{"compound": "rhombohedral FeCr(PO₄)₂", "space_group": "R3", "method": "r2SCAN+U", "gap slope with pressure [meV/GPa]": 38.1, "calculated gap slope with log volume [eV]": -6.07, "log moment slope with log volume": 0.15, "hydrostatic bulk modulus [GPa]": 159}
{"compound": "cubic SnWO₄", "method": "r2SCAN", "gap slope with pressure [meV/GPa]": -111, "calculated gap slope with log volume [eV]": 2.16, "calculated least direct gap slope with log volume [eV]": 2.06, "hydrostatic bulk modulus [GPa]": 19.4, "lab value": "bulk modulus = 22.9 GPa (powder, synchrotron XRD in a diamond-anvil cell)"}
{"compound": "tetragonal BaCe₂ZnS₅", "space_group": "I4/mcm", "method": "r2SCAN", "gap slope with pressure [meV/GPa]": -54.5, "calculated gap slope with log volume [eV]": 3.39, "calculated least direct gap slope with log volume [eV]": 3.39, "log moment slope with log volume": 0.11, "hydrostatic bulk modulus [GPa]": 62.2}
{"compound": "rhombohedral CaBi(BO₃)₂", "space_group": "R3̄", "method": "r2SCAN", "gap slope with pressure [meV/GPa]": -0.2, "calculated gap slope with log volume [eV]": 0.02, "calculated least direct gap slope with log volume [eV]": -5.81, "log moment slope with log volume": 0.15, "hydrostatic bulk modulus [GPa]": 99.9}